Calculated properties

Ta2NbGe6 (space group C222), (001) surface, 13.5 Å film by vdW-DF-cx → density of states within about 0.2 eV of the Fermi energy 0.643 states/eV per atom
W3Re (space group Pm-3n) by RPBE → V/N 16.2 Å^3/atom
Al3P2As (space group P3m1), (11-20) surface, 7.9 Å film by DFT (PBE) → conduction band minimum below the vacuum level 4.30 eV
(010) NbW₃ surface (space group Cmmm), 6.8 Å thin film by DFT (PBEsol) → work function Φ 4.83 eV
GdScSi₂ (space group Amm2) by DFT (PBE) → ΔEf -0.79 eV atom⁻¹
HfO2 (space group Pca21), (100) surface, 10.4 Å film by PW91 → conduction band minimum below the vacuum level 3.02 eV; vs experimental value: HfO2 (phase not stated): electron affinity 2.5 eV
ZnZrO3 (space group C2/m) by r2SCAN+D3(BJ) → calculated bandgap 3.83 eV
PbSi2Ge3 (space group Imm2), (010) surface, 18.4 Å film by DFT (PBEsol) → density of states within about 0.2 eV of the Fermi energy 0.168 states/eV per atom
(11-20) CuPt-type In₀.₅Ga₀.₅P surface, 6.1 Å thin film by DFT (PBE) → conduction band minimum below the vacuum level 4.68 eV
W₂Mo₂S₇Se (space group Pm) by PBE+D3(BJ) → bulk modulus B 62 GPa
zinc-blende ZnSe (space group F-43m) by DFT (LDA) → calculated max. energy gap near EF 1.106 eV, calculated occupied-unoccupied gap 1.106 eV; vs experimental value: band gap 2.7 eV (zincblende, 298 K)
Li5In4 (space group P-3m1), (10-10) surface, 8.2 Å film by DFT (PBEsol) (remark: doubtful: the cells may differ in a second way, such as a distortion that only some of them made, so their differences needn't come from the stated change) → work function Φ 3.03 eV
B4 MgO by DFT (LDA) (remark: doubtful: it includes the strain energy of another functional's geometry) → ΔEf -2.95 eV atom⁻¹; vs experimental value: MgO (cubic, Fm-3m): formation enthalpy -601 kJ/mol, or -3.11 eV/atom
(100) Cd₂Hg₂ZnS₅ surface (space group Imm2), 8.1 Å thin film by rSCAN → ionisation energy 6.00 eV
VS₂, neutral missing vanadium atom in a sheet, vanadium-rich, 36 atoms/cell by DFT (PBEsol) → E_f 4.95 eV
FeSe (space group P4/nmm), sheet, 2 layers by vdW-DF-C09 (remark: doubtful) → density of states within about 0.2 eV of the Fermi energy 0.724 states/eV per atom
Fe2As (space group P4/nmm), (001) surface, 11.6 Å film by DFT (PBEsol) → spin polarisation in the vicinity of the Fermi level -44.85 %, maximum spin magnetic moment on a single atom 2.487 μ_B
(111) AuSn₂ surface (space group Fm-3m), 11.6 Å thin film by revPBE (remark: doubtful: it includes the strain energy of another functional's geometry) → surface energy per unit area 0.32 J m⁻²
Zr₄Al₂SbP (space group Pm) by DFT (r2SCAN) → density of states within about 0.4 eV of the Fermi energy 0.360 states/eV per atom
CaF₂ (space group Pnma), substitutional Ag impurity at the Ca site, substituted fraction x = 1/8 by DFT (PBE) → cell parameter a 6.041 Å, lattice constant b 3.600 Å, c-axis length 7.165 Å, average distance from the dopant site to its 7 nearest neighbors 2.361 Å, relative change in volume per atom 0.398 %
cuprite (Cu₂O), (111) slab, 7.5 Å thin film by DFT (PBE) → surface energy per unit area 0.76 J m⁻²
α-LiGaO₂ (space group R-3m) by DFT (PBEsol) → ΔEf -2.06 eV atom⁻¹
(11-20) NbSiC₂ surface (space group R3m), 8.0 Å thin film by DFT (PBE) → average distance from each atom to its closest neighbor 1.911 Å, slab thickness between the outermost nuclei 6.525 Å, shortest interatomic distance 1.816 Å
CdI2-type MgI₂ by PBE+D3(BJ) → V/N 33.5 Å^3/atom; vs experimental value: volume 34.18 Å³/atom (150 K, diffraction)